DFT results

Calculations on PbSc2ZrO6 in R32, no. 155 with TPSS yield a formation energy per atom of -2.9 eV atom⁻¹. With MACE-MPA-0 (machine-learned potential), we obtain for orthorhombic MgSiN2 a V/N of 11 Å³/atom. Calculations on ZrNbN2 in Imma, no. 74 with optB86b-vdW (remark: doubtful: it includes the strain energy of another functional's geometry) yield a total energy with respect to the P4/mmm-ordered phase of -11.71 meV/atom. With PBEsol, we obtain for Cs2LiSbCl6 in I4/mmm, no. 139 a V/N of 28 Å³/atom. Calculations on In4AlP4Bi in Cm, no. 8 with SevenNet-0 (machine-learned potential) yield a V/N of 27 Å³/atom. Calculations on BaSrHf2O6 in P4/mmm, no. 123 (+3% equibiaxial strain in (110)) with PET-OMAD-S (machine-learned potential) yield a V/N of 15 Å³/atom. Calculations on SnWO5 in Pmn21, no. 31 with SevenNet-l3i5 (machine-learned potential) yield a V/N of 15 Å³/atom. With SevenNet-l3i5 (machine-learned potential), we obtain for beta-SbO2 a V/N of 14 Å³/atom. In the lab, it shows a volume of 12.66 Å³/atom (diffraction).